At the HSE06 level, tetragonal Ga5SbAs4 [I-4] shows a calculated minimum direct band gap of 1.106 eV.

At the HSE06 level, trigonal TlCaO6I [P312] shows a calculated minimum direct band gap of 3.383 eV.

At the TASK level, rhombohedral ZnMg3Ge2O8 [R-3m] (in the Mg3ZnSi2O8 lattice) shows a calculated minimum direct band gap of 4.526 eV.

At the RS-DDH level, Ca2CO4 [Pnma] shows a calculated minimum direct band gap of 7.146 eV.

At the PBE0 level, rhombohedral AlSiS [R-3m] (at 1 GPa) shows a calculated minimum direct band gap of 3.007 eV.

At the r2SCAN level, trigonal AlIn2P2As [P3m1] (under biaxial strain of -1.5% in the (0001) plane) shows a calculated minimum direct band gap of 1.519 eV.

According to B1WC, rhombohedral Zn2HgMg2Se5 [R3m] (ε_[11-20] = +3%, uniaxial) has a calculated minimum direct band gap of 1.340 eV.

According to MS-B86bl, wurtzite gallium phosphide [P63mc] (under biaxial strain of +1.5% in the (11-20) plane) has a calculated minimum direct band gap of 1.621 eV. In experiments on GaP (P63mc), the band gap is 2.19 eV (nanostructure, film, 10 K, photoluminescence excitation).

At the HSE06 level, rhombohedral ZnMg4S2Te3 [R3m] shows a calculated minimum direct band gap of 2.206 eV and an orientationally averaged effective hole mass (harmonic average) of 0.406 mₑ.

At the rev-vdW-DF2 level, trigonal Sn3Hf2S4Se6 [P3m1] shows a calculated minimum direct band gap of 0.950 eV.

At the BEEF-vdW level, hexagonal calcium sulfide (CaS) [P63/mmc] (ε_[11-20] = +1%, uniaxial) shows a calculated minimum direct band gap of 2.971 eV. Experiment gives unstrained CaS (NaCl structure, Fm-3m) a smallest direct gap of 5.34 eV (2 K, at X).

At the HISS level, BeCd3S4 [P-43m] (on the lattice of BeZn3S4) shows a calculated minimum direct band gap of 3.925 eV.